Calculated properties

Calculations on tiemannite (HgSe) (under biaxial strain of +3% in the (001) plane) with DFT-PBEsol yield a mean atomic volume of 29.4 Å³/atom. As measured, unstrained HgSe (F-43m) has a volume of 28.15 Å³/atom (diffraction).
With DFT-PBEsol, we obtain for RuAl2B6 (R-3m) a mean atomic volume of 8.4 Å³/atom.
Calculations on ordered Sn₀.₅Ge₀.₅O₂ (Cmmm) (+2% uniaxial deformation along [001]) with PET-MAD-S 1.6 (machine-learned potential) yield a mean atomic volume of 10.8 Å³/atom.
Calculations on C15 HfV₂ with DFT-PBE yield a mean atomic volume of 16.4 Å³/atom. Measurements on it find a volume of 16.97 Å³/atom (diffraction).
With GFN1-xTB (tight binding), we obtain for β-Si₃N₄ (-1.2% uniaxial deformation along [11̄00]) a mean atomic volume of 11.3 Å³/atom. Measurements on unstrained Si3N4 (P63/m) find a volume of 10.42 Å³/atom (diffraction).
Calculations on InGaSe2 (P-6m2) (+1.6% biaxial strain in the (0001) plane) with PBE+D3(BJ) yield a mean atomic volume of 27.5 Å³/atom.
Calculations on Cs₂InBiBrCl₅ (I4mm) (-0.75% uniaxial deformation along [001]) with DFT-PBE yield a mean atomic volume of 38.7 Å³/atom.
With PET-MAD-S 1.6 (machine-learned potential), we obtain for Ti12In2TlSn (P-6m2) (+2.25% uniaxial strain along [0001]) a mean atomic volume of 18.2 Å³/atom.
With SevenNet-0 (machine-learned potential), we obtain for LaCuS2 (P21/c) (+1% uniaxial strain along [010]) a mean atomic volume of 20.9 Å³/atom. When unstrained LaCuS2 (P21/c) is measured, the volume is 20.70 Å³/atom (diffraction).
Calculations on Nb₄N₅ (I4/m) with DFT-PBE yield a mean atomic volume of 11.3 Å³/atom. Measurements on it find a volume of 11.28 Å³/atom (diffraction).
Calculations on InGaSc₂N₄ (I4̄) (external pressure of 10 GPa) with DFT-PBEsol yield a mean atomic volume of 12.9 Å³/atom.
Calculations on L12 LaPb₃ (Pm3̄m) with DFT-PBE yield a mean atomic volume of 30.8 Å³/atom. Measurements on it find a volume of 29.52 Å³/atom (diffraction).
Calculations on CdSn₃S₄ (P4mm) with DFT (LDA) yield a mean atomic volume of 23.0 Å³/atom.
With revPBE+D3(BJ), we obtain for Al₃PAs₂ (Imm2) a mean atomic volume of 21.4 Å³/atom.
With rigid-ion Morse (force field), we obtain for BaCaZr2O6 (P4/mmm) (at 2.5 GPa) a mean atomic volume of 14.2 Å³/atom.
Calculations on In3AlGaAs5 (Cm) with MACE-MPA-0 (machine-learned potential) yield a mean atomic volume of 27.1 Å³/atom.
Calculations on MgCu2SiO4 (P-3m1) with SevenNet-0 (machine-learned potential) yield a mean atomic volume of 10.9 Å³/atom.
With optB88-vdW, we obtain for SiC (P3m1) a mean atomic volume of 11.7 Å³/atom. When SiC (R3m) is measured, the volume is 10.35 Å³/atom (diffraction).
With DFT-PBEsol, we obtain for NiAs-type NiBi (P63/mmc) (-1% uniaxial strain along [0001]) a mean atomic volume of 18.8 Å³/atom.
Calculations on Na₄MgAu (I422) (under biaxial strain of +3% in the (110) plane) with MACE-MPA-0 (machine-learned potential) yield a mean atomic volume of 30.2 Å³/atom.
Calculations on ordered Sn₀.₁₂₅Si₀.₈₇₅ (R3) with DFT-PBE yield a mean atomic volume of 19.9 Å³/atom.
Calculations on Sr₂NbSnO₆ (P4/mmm) with PET-OMat-S (machine-learned potential) yield a mean atomic volume of 14.0 Å³/atom.
Calculations on YO (F4̄3m) with DFT-PBEsol yield a mean atomic volume of 17.7 Å³/atom.
With DFT-PBE, we obtain for HfS (P6₃mc) a mean atomic volume of 20.8 Å³/atom.
Calculations on dhcp Al with PET-OMat-S (machine-learned potential) yield a mean atomic volume of 16.4 Å³/atom. In experiments on Al (Fm-3m), the volume is 16.60 Å³/atom (diffraction).
With rev-vdW-DF2, we obtain for WN (P6₃/mmc) a mean atomic volume of 10.1 Å³/atom. Experiment gives WN (P-6m2) a volume of 10.23 Å³/atom (diffraction).
With PET-MAD-S 1.6 (machine-learned potential), we obtain for ordered W₀.₅Mo₀.₅O₃ (Pmm2) (external pressure of 10 GPa) a mean atomic volume of 13.1 Å³/atom.
With SevenNet-l3i5 (machine-learned potential), we obtain for Ba₃CrN₃ (P6₃/m) (external pressure of 5 GPa) a mean atomic volume of 21.4 Å³/atom.
Calculations on CaTiB4C4 (P4/m) with MACE-MPA-0 (machine-learned potential) yield a mean atomic volume of 9.3 Å³/atom.
With DFT (LDA), we obtain for In₄NSb₃ (Amm2) a mean atomic volume of 28.0 Å³/atom.
Calculations on LiRh₂Sn (Fm3̄m) with SevenNet-l3i5 (machine-learned potential) yield a mean atomic volume of 15.0 Å³/atom.
With DFT-PBE, we obtain for Li2BiSbO6 (P4/m) (at 6 GPa) a mean atomic volume of 11.9 Å³/atom.